r²SCAN+rVV10 predicts that In2Te2Se [Cc] has a formation energy of -0.49 eV per atom. r2SCAN gives TaMo2O6 [P42/mnm] a calculated band gap of 0.00 eV. a thermal average over PBEsol's bands (fitted to HSE06's, with spin-orbit coupling) gives Zn2TeSe [I-42d] a holes' conductivity mass on HSE06's bands of 0.581 mₑ. AMSET (on r²SCAN's bands) gives zircon-type scandium arsenate [I41/amd] a mobility of electrons in the photodiode of 60.7 cm²/(V s) and a mobility of holes in the photodiode of 6.4 cm²/(V s). r2SCAN gives cubic Laves phase LaRh2 a phonon-limited resistivity at 300 K along the best direction in r2SCAN, with any correction for spin-orbit coupling of 27.37 μΩ cm. r²SCAN+rVV10 gives Pd20Te7 [R-3] a volume of 16.9 Å³ per atom. evGW0 from r²SCAN predicts that InGa2P3 [Imm2] has a least direct gap by evGW0 of 2.29 eV. Boltzmann equation in r²SCAN+U gives vanadium dioxide(M1) (remark: without scattering by spins) a ratio of the best direction's lattice thermal conductivity to the worst's at 300 K by the Boltzmann equation in r2SCAN+U of 1.30, a lattice thermal conductivity in its worst direction at 300 K by the Boltzmann equation in r2SCAN+U of 4.73 W/(m K) and a mean lattice thermal conductivity in r2SCAN+U at 300 K of 5.35 W/(m K). Measurements on VO2 (P21/c) find a thermal conductivity of 3.5 W/(m K) (polycrystal, 99% dense, 295 K, laser flash).